{"compound": "B20 ReSi", "method": "r2SCAN", "volume [Å³ per atom]": 13.6, "experimental value": "volume 13.61 Å³/atom (diffraction)"}
{"compound": "ErVO4", "space_group": "I41/a", "method": "r2SCAN", "volume [Å³ per atom]": 11.5, "experimental value": "ErVO4 (I41/amd): volume 13.17 Å³/atom (diffraction)"}
{"compound": "KNa2Nb2O4", "space_group": "R-3m", "method": "PBEsol", "volume [Å³ per atom]": 13.2}
{"compound": "LiSbP2O7", "space_group": "P21, no. 4", "method": "r2SCAN", "volume [Å³ per atom]": 14.2}